Simulation summary

[r²SCANh] NbRuAs [F-43m]: computed band gap = 1.08 eV
[PBE0] rhombohedral InCdPSe [R3m, No. 160]: computed band gap = 1.80 eV
[HSE] rhombohedral ordered NbGa0.5Al1.5 [R-3m, No. 166], at 3 GPa: lowest optical phonon at the zone centre (negative if imaginary) = 98.95 cm⁻¹
[PET-OMat-S (machine-learned potential)] tetragonal ordered AlP0.8Sb0.2 [I-4, No. 82]: elastic constant C44 = 54.61 GPa, Poisson's ratio (Hill average) = 0.259, Vickers hardness (empirical estimate) = 6.389 GPa, longitudinal speed of sound in a polycrystal = 6.795 km/s, transverse speed of sound in a polycrystal = 3.874 km/s, elastic Debye temperature = 454.6 K
[GGA-PBEsol] tetragonal ordered AlP0.2As0.8 [I-4m2, No. 119] (remark: without LO-TO splitting): highest zone-center phonon = 428 cm-1
[PBEsol+SOC] tetragonal ordered SrMg0.5Zn0.5 [P4/mmm, No. 123], +1.12% shear strain between [100] and [001]: computed band gap = 0.00 eV
[rev-vdW-DF2] orthorhombic Mg5CaGe2O2 [Imm2, No. 44]: density of states within about 0.4 eV of the Fermi level = 0.102 states/eV per atom
[MN15-L] ZrO [P-62m], on the lattice of TiO: computed band gap = 0.00 eV
[r²SCAN+D3(BJ)] tetragonal Bi2O2Te [I4/mmm, No. 139], +3% uniaxial strain along [001]: density of states within about 0.2 eV of the Fermi level = 0.048 states/eV per atom, energy relative to the unstrained cell = 4.923 meV/atom, uniaxial stress, positive in tension = 2.610 GPa
[r²SCAN] orthorhombic Ti2Si [Immm, No. 71]: resistivity at 300 K = 35.9 μΩ cm
[r²SCAN+D3(BJ)-ATM] Fr5CuO2Te [P4/mmm], -2% biaxial strain in the (110) plane: volume = 38.8 Å³/atom
[HSE] monoclinic Ga2PtNi3Ca4 [Cm, No. 8]: formation energy = -0.51 eV/atom
[GGA-PBEsol] orthorhombic Al5As3Se3 [Pmm2, No. 25]: volume = 23.8 Å³/atom
[r²SCAN] orthorhombic Ta2O5 [Pmmn, No. 59], -3% biaxial strain in the (001) plane, other dimensions held: energy relative to the unstrained cell = 45.77 meV/atom, mean in-plane stress, positive in tension = -18.34 GPa
[GGA-PBEsol] tetragonal ordered W2.5Mo0.5Si [P-4m2, No. 115], on the lattice of V5MoSi2: resistivity from phonons at 300 K (in the basal plane) = 8.194 μΩ cm, resistivity from phonons at 300 K (along c) = 8.813 μΩ cm, electron-phonon coupling constant λ = 0.350, electrons' mean free path at 300 K = 11.05 nm
[MACE-MPA-0 (machine-learned potential)] tetragonal CuZrHf [P4/nmm, No. 129]: formation energy = -0.15 eV/atom
[optB88-vdW] rhombohedral ordered Mg0.25Hg0.25Zn0.5Se [R3m, No. 160]: computed band gap = 0.29 eV
[r²SCAN] tiemannite (HgSe), +1% biaxial strain in the (110) plane (remark: without LO-TO splitting): highest zone-center phonon = 114 cm-1 [experiment: unstrained HgSe (F-43m): highest zone-centre phonon 133 cm⁻¹ (90 K, Raman scattering)]
[optPBE-vdW] triclinic TiTeSe2S2 [P-1, No. 2], +3.6% biaxial strain in the (100) plane: computed smallest direct gap = 0.336 eV
[GGA-PBEsol] ZrPd3Au2 [Cmmm], +2% biaxial strain in the (001) plane: density of states within about 0.2 eV of the Fermi level = 0.343 states/eV per atom, energy relative to the unstrained cell = 8.118 meV/atom, mean in-plane stress, positive in tension = 3.871 GPa
[HSE] CaTa2O6 [C2/m]: volume = 13.9 Å³/atom [experiment: CaTa2O6 (Pnma): volume 12.41 Å³/atom (diffraction)]
[GGA-PBEsol] rhombohedral Y2MgSiO6 [R-3, No. 148]: shear modulus (Hill average) = 73.08 GPa, Young's modulus (Hill average) = 191.9 GPa, elastic constant C11 = 316.5 GPa, elastic constant C12 = 125.5 GPa, elastic constant C13 = 80.26 GPa
[SCAN] AuRhS2 [R-3m] (remark: doubtful: it includes the strain energy of another functional's geometry): formation energy = -0.52 eV/atom
[GGA-PBEsol] Co2FeSi [Fm-3m], +2.25% biaxial strain in the (001) plane (remark: without LO-TO splitting): highest zone-center phonon = 325 cm-1
[rVV10] hexagonal ordered W0.25Mo0.75S2 [P-6m2, No. 187], +1.12% shear strain between [1-100] and [0001]: lowest optical phonon at the zone centre (negative if imaginary) = 17.71 cm⁻¹
[HSE] monoclinic Cu8RhNi [P2/m, No. 10]: transverse speed of sound in a polycrystal = 2.500 km/s, elastic Debye temperature = 364.7 K
[PET-OMat-S (machine-learned potential)] tetragonal Al4Ag [I4/mmm, No. 139]: lowest optical phonon at the zone centre (negative if imaginary) = 60.47 cm⁻¹
[MS0] rhombohedral Mo2TaTi2 [R-3m, No. 166]: density of states within about 0.2 eV of the Fermi level = 1.096 states/eV per atom
[HISS] hexagonal NbLuN2 [P6_3/mmc, No. 194] (remark: without LO-TO splitting): highest zone-center phonon = 718 cm-1
[r²SCAN+D3(BJ)-ATM] trigonal GeGaSbSe [P3m1, No. 156]: computed band gap = 0.55 eV
[HISS] trigonal ordered Ba0.5Sr0.5CuSi [P-3m1, No. 164], on the lattice of BaCaCu2Si2: computed band gap = 0.00 eV
[DFT-LDA] tetragonal Sn2PdAg5 [I4/mmm, No. 139] (remark: doubtful: the cell and its end members may not have kept one structure): energy of mixing from Pd3Sn and Ag3Sn in the Pm-3m structure = 3.992 meV/atom